Computed values

MgO3Zn2 (space group Cmc2_1, orthorhombic), -1.5% (001) biaxial strain by PBE+D3(BJ) (remark: doubtful) => mh* (harmonic average over directions) 0.761 mₑ
In3GaO6 (space group R3) by r2SCAN+rVV10 (remark: doubtful) => mh* (harmonic average over directions) 1.691 mₑ
ordered Cd0.5Zn0.5S (space group P3m1, trigonal), [1-100] axis strained uniaxially by +1.5% by GLLB-SC => mh* (harmonic average over directions) 0.545 mₑ
ordered Sn0.25Ge0.25Si0.5O2 (space group Immm, orthorhombic), [100] axis strained uniaxially by +1% by LAK => mh* (harmonic average over directions) 1.379 mₑ, strain energy per atom 1.127 meV/atom, uniaxial stress σ (positive in tension) 4.243 GPa
Cd2ZnTe3 (space group Imm2) by DFT (LDA) => mh* (harmonic average over directions) 0.162 mₑ
GST124, 2D sheet by DFT (r2SCAN) => mh* (harmonic average over directions) 0.252 mₑ, average in-plane Young's modulus Y2D 93.88 N/m
CsF2Tl (space group P4/mmm, tetragonal) by DFT-PBE => mh* (harmonic average over directions) 0.818 mₑ
cubic strontium fluoride (space group Fm-3m, cubic), +1.6% biaxial strain parallel to (110), zero out-of-plane strain by DFT-PBEsol (remark: doubtful) => mh* (harmonic average over directions) 2.165 mₑ
La2LiO6Ru (space group P2_1/c, monoclinic), -2.25% (010) biaxial strain by DFT-PBE => mh* (harmonic average over directions) 2.180 mₑ, maximum local spin moment 1.455 μ_B, strain energy per atom 6.975 meV/atom, avg. in-plane stress (+ = tension) -3.908 GPa; vs lab value: unstrained La2LiO6Ru (P21/c): ordered moment 2.2 μB (for Ru, give or take 0.2, by neutron diffraction)
Br6Cs3Lu (space group Fm-3m, cubic) by DFT (r2SCAN) (remark: doubtful) => mh* (harmonic average over directions) 2.671 mₑ
BrClInNa (space group P4mm, tetragonal) by DFT-PBEsol => mh* (harmonic average over directions) 0.861 mₑ
24R-SiC (space group R3m) by optB88-vdW => mh* (harmonic average over directions) 0.641 mₑ; vs lab value: SiC (α, P63mc): hole mass 1 m_e (weighted average)
FeO3Sb (space group R3m, rhombohedral) by DFT (r2SCAN) => mh* (harmonic average over directions) 1.415 mₑ, maximum local spin moment 3.974 μ_B
chalcopyrite ZGP by r2SCAN+D3(BJ) => mh* (harmonic average over directions) 0.233 mₑ; vs lab value: hole mass 0.5 m_e (chalcopyrite)
GeScSbTe4, sheet by DFT-PBEsol => mh* (harmonic average over directions) 0.280 mₑ
Ba2O6SnTi (space group P4/mmm, tetragonal), [110] axis strained uniaxially by +4.5% by LAK (remark: doubtful) => mh* (harmonic average over directions) 1.220 mₑ
In3LuO6 (space group Cm, monoclinic) by DFT-PBEsol (remark: doubtful) => mh* (harmonic average over directions) 4.179 mₑ
Ba2O6ScTa (space group Pmm2, orthorhombic), [100] axis strained uniaxially by +3% by DFT-PBE (remark: doubtful) => mh* (harmonic average over directions) 1.638 mₑ
Al4B3P7 (space group Cm, monoclinic) by PBEsol+D3(BJ) => mh* (harmonic average over directions) 0.348 mₑ
ordered Ga0.25Al0.75P0.5Sb0.5 (space group P-4m2, tetragonal), +3% (001) biaxial strain by DFT-PBE => mh* (harmonic average over directions) 0.186 mₑ, strain energy per atom 12.91 meV/atom, avg. in-plane stress (+ = tension) 2.698 GPa
Ba2O6PbZr (space group P4/mmm, tetragonal) by DFT-PBEsol (remark: doubtful) => mh* (harmonic average over directions) 1.196 mₑ
AlCl2CuF2 (space group P4mm, tetragonal) by DFT (LDA) (remark: doubtful) => mh* (harmonic average over directions) 2.917 mₑ
CdMgO6Zn4 (space group Cm, monoclinic), [010] axis strained uniaxially by -0.8% by mBJ => mh* (harmonic average over directions) 1.171 mₑ
A-lanthana by DFT (r2SCAN) (remark: doubtful) => mh* (harmonic average over directions) 1.984 mₑ
AsBiS6SnTl2 (space group P3, trigonal), constrained to the K2BiAsSnS6 lattice by DFT (LDA) => mh* (harmonic average over directions) 0.891 mₑ
ordered GaSe0.5S0.5 (space group P6_3mc, hexagonal), +1.5% biaxial strain parallel to (0001), zero out-of-plane strain by PBE+D3(BJ) => mh* (harmonic average over directions) 0.306 mₑ, strain energy per atom 3.465 meV/atom, avg. in-plane stress (+ = tension) 1.763 GPa
NaCl-type potassium bromide by PBEsol+D3(BJ) => mh* (harmonic average over directions) 1.274 mₑ
BaO6PbTi2 (space group Pmm2, orthorhombic), -3% (001) biaxial strain by DFT-PBE => mh* (harmonic average over directions) 0.841 mₑ
Zn4SSe2Te (space group P3m1), +0.8% biaxial strain in the (0001) plane by revPBE => mh* (harmonic average over directions) 0.289 mₑ
CrGaO3 (space group R32, rhombohedral), +2.25% (0001) biaxial strain by DFT-PBEsol (remark: doubtful) => mh* (harmonic average over directions) 3.457 mₑ
Sr2HfTiO6 (space group I4/m), on the lattice of Sr2HfZrO6 by DFT-PBE (remark: doubtful) => mh* (harmonic average over directions) 1.807 mₑ
Fe2Se3O9 (space group P63/m) by DFT-PBEsol (remark: not the ground state; doubtful) => mh* (harmonic average over directions) 3.439 mₑ